| Formula | Space group | System | experimental value | Functional | Remark | Result |
|---|---|---|---|---|---|---|
| SrAuGe2 | Cmcm | +1% (001) biaxial strain | - | BLYP | - | density of states within about 0.2 eV of the Fermi energy 0.371 states/eV per atom |
| Sn3C4 | C2/m | - | - | AM05 | doubtful: it includes the strain energy of another functional's geometry | ΔEf 0.98 eV/atom |
| Au4In3Sn3Sb2 | R3m | +1% (0001) biaxial strain | - | r2SCAN | - | density of states within about 0.4 eV of the Fermi energy 0.411 states/eV per atom; E(ε) − E(0) 0.638 meV atom⁻¹; average in-plane stress (σxx + σyy)/2 (tensile > 0) 0.302 GPa |
| CsSn2Br5 | I4/mcm | - | volume 34.36 Å³/atom (diffraction) | PBEsol | - | atomic volume 33.1 Å³/atom |
| TiCo6Ge6 | P6/mmm | -3% uniaxial deformation along [11-20] | - | r2SCAN | - | atomic volume 12.4 Å³/atom |
| CsAgS3 | C2/c | +2% biaxial strain in the (001) plane, other dimensions held | - | r2SCAN | - | average electron effective mass 0.57 mₑ |
| Sn5SiC4 | R3m | at 2 GPa | - | rev-vdW-DF2 | - | atomic volume 16.9 Å³/atom |
| Be2Zn3Te5 | R3m | - | Be2Zn3Te5 (alloy, F-43m): smallest direct gap 2.97 eV (film, doped, 295 K, optical absorption edge) | MN12-SX | - | calculated direct band gap 2.719 eV |
| Cu2HgSnS2Se2 | P1 | - | - | HSE06 | doubtful: it includes the strain energy of another functional's geometry | ΔE relative to the Fmm2 configuration 14.22 meV atom⁻¹ |
| CuNiCo2O4 | P2/m | - | - | LDA | doubtful: it includes the strain energy of another functional's geometry | ΔEf -1.14 eV/atom |
| Ge4SSe2Te | P4mm | - | - | PBEsol | without LO-TO splitting | maximum zone-center phonon frequency (no LO-TO splitting) 247 cm^-1 |
| SrCuSn | P63/mmc | - | - | PET-OMat-S (machine-learned potential) | - | atomic volume 27.5 Å³/atom |
| YbRuO3 | Pnma | - | - | HSE06 | doubtful | calculated E_gap 1.00 eV |
| zirconium diselenide | R3m | - | - | GFN1-xTB (tight binding) | doubtful: it relaxed to a cell whose proportions differ from the given one's by over 8% | density of states within about 0.2 eV of the Fermi energy 1.321 states/eV per atom; average band velocity magnitude at EF 0.422 10⁵ m/s |
| ZrMnCoSn | F-43m | - | - | BEEF-vdW | - | stiffness matrix element C44 89.29 GPa; ν_VRH 0.264; polycrystalline P-wave velocity 5.689 km s⁻¹; transverse wave speed cT in a polycrystalline solid 3.222 km s⁻¹; elastic-constant Debye temperature TD 427.5 K |
| BC2V6 | R-3 | -1% (0001) biaxial strain | - | SevenNet-0 (machine-learned potential) | - | atomic volume 11.0 Å³/atom |
| rutile tin dioxide | - | - | a = 4.74, c = 3.188 Å (rutile), density 7 g/cm³ (288 to 298 K) | HSE06 | - | a-axis length 4.755 angstrom; c-axis lattice parameter 3.188 angstrom; calculated density 6.942 g/cm^3; average nearest-neighbor distance 2.059 angstrom; min. O–1NN distance 2.059 angstrom; first-shell O bond distance (max.) 2.060 angstrom |
| Ba2VO3 | C2/m | on the lattice of Sr2VO3 | - | AM05 | - | calculated E_gap 0.00 eV |
| Cd2SnGeP3As | Pm | - | - | PBEsol | - | density of states within about 0.4 eV of the Fermi energy 0.184 states/eV per atom; ΔE relative to the P1 configuration 72.60 meV atom⁻¹ |
| Sn8GeSi7 | P-4 | - | - | r2SCAN | doubtful: the gap is so narrow that the bands may be inverted | average electron effective mass 0.28 mₑ |
| FeIr3 | Pm-3m | ε = +2.25% along [110], all other strain components zero | - | PBEsol | - | total magnetic moment per atom 0.00 μB per atom |
| C7H10O5 | P21 | at 3 GPa | - | GLLB-SC | doubtful | hole conductivity effective mass (directional harmonic mean) 7.415 mₑ |
| bismuth dioxide | C2/c | - | optical gap 2.0 eV (at an unstated temperature) | evGW0@r2SCAN | - | calculated direct band gap 2.582 eV |
| CaNi2Sb2 | P4/nmm | - | - | r2SCAN-L | doubtful: it includes the strain energy of another functional's geometry | relative total energy (I4/mmm phase taken as zero) -23.89 meV atom⁻¹ |